Simulation summary

r2SCAN meta-GGA run on ScAlSe3 (C2/m) finished: modulus of rigidity = 29 GPa, elastic modulus (E) = 76 GPa
r2SCAN+rVV10 run on Lu₂S₅SnTl₂ (R3m, rhombohedral) finished: volume per atom = 24.8 A^3/atom
r2SCAN+U run on CrMg₃NaO₅ (C2/m, monoclinic) finished: max. atomic moment = 2.45 μB, Js = 0.00 T, energy of the lowest non-ferromagnetic order relative to the ferromagnetic state = -1 meV per magnetic atom
HSE06 hybrid DFT run on S₁₂Sn₂Ti₅ (C2/m, monoclinic) finished: calculated energy gap = 0.86 eV
r2SCAN+U run on VAsO4 (P21212) finished: max. atomic moment = 1.40 μB, Js = 0.00 T, energy of the lowest non-ferromagnetic order relative to the ferromagnetic state = -47.3 meV per magnetic atom
r2SCAN meta-GGA run on B₄EuIr₄ (P4₂/n, tetragonal) finished: mass density = 13.80 g/cm3, ΔE vs. competing phases = -24 meV atom⁻¹, energy of cohesion = 6.74 eV atom⁻¹, electronic DOS g(EF) = 0.63 per eV per atom
r2SCAN meta-GGA run on LiNb2Ir2Al2 (P-4m2) finished: mass density = 9.33 g/cm3, ΔE vs. competing phases = -12 meV atom⁻¹, energy of cohesion = 5.82 eV atom⁻¹, electronic DOS g(EF) = 0.84 per eV per atom
r2SCAN meta-GGA run on AlO₆OsSr₂ (Fm3̄m, cubic) finished: Js = 0.00 T, energy of the lowest non-ferromagnetic order relative to the ferromagnetic state = -95.9 meV per magnetic atom
r2SCAN+rVV10 run on tellurium dioxide (TeO₂) (P4̄2₁m, tetragonal) finished: volume per atom = 16.9 A^3/atom; vs experiment: TeO2 (P41212): volume = 14.66 Å³/atom (diffraction)
DFT (PBEsol) run on AgAuNa₂S₂ (Ibam, orthorhombic) finished: E_form = -0.60 eV atom⁻¹
r2SCAN meta-GGA run on B₄Ge₂Mo₅Ti₅ (Cm, monoclinic) finished: E_form = -0.67 eV atom⁻¹
r2SCAN meta-GGA run on RbAuUNTe (P4/nmm) finished: E_form = -1.16 eV atom⁻¹
HSE06 hybrid DFT run on BaHfSb₂ (R3̄m, rhombohedral) finished: calculated energy gap = 0.00 eV
r2SCAN meta-GGA run on EuNi2Pt3 (P6/mmm) finished: max. atomic moment = 6.69 μB, Js = 0.59 T, magnitude of the spin polarization at the Fermi level = 53 %
DFT (PBE) run on NiMn2Cl6 (P-31m) finished: net spin moment = 0.22 μB per atom
HSE06 hybrid DFT run on CdI2-type platinum(IV) oxide finished: calculated smallest valence-to-conduction band separation at the same k-point = 3.60 eV
r2SCAN meta-GGA run on Rb2B11C (P4mm) finished: E_form = -0.06 eV atom⁻¹
the RPA on formation and cohesion (on PBE's orbitals) run on TiS (P-6m2) finished: RPA energy of formation ΔEf = -1.61 eV atom⁻¹, cohesive energy in the random-phase approximation = 5.18 eV atom⁻¹; vs experiment: TiS (P63/mmc): formation enthalpy = -65 kcal/mol (298 K)
r2SCAN meta-GGA run on GaV₃Zr₂ (P6₃/mmc, hexagonal) finished: max. atomic moment = 1.42 μB, magnitude of the spin polarization at the Fermi level = 0.0 %
r2SCAN meta-GGA run on Mn₂O₄Sr (P2₁/m, monoclinic) finished: mass density = 4.69 g/cm3, ΔE vs. competing phases = 17 meV atom⁻¹, energy of cohesion = 5.24 eV atom⁻¹
r2SCAN+rVV10 run on BEuInS₃ (C2/m, monoclinic) finished: mass density = 4.30 g/cm3, energy of cohesion = 4.44 eV atom⁻¹, electronic DOS g(EF) = 0.14 per eV per atom
r2SCAN+U run on Mn4AsBr5 (P1) finished: mass density = 4.00 g/cm3, ΔE vs. competing phases = 21 meV atom⁻¹
r2SCAN meta-GGA run on SrOs2P2 (I4/mmm) finished: net spin moment = 0.00 μB per atom
r2SCAN meta-GGA run on K2ZrSiO5 (P4/nmm) finished: calculated smallest valence-to-conduction band separation at the same k-point = 4.65 eV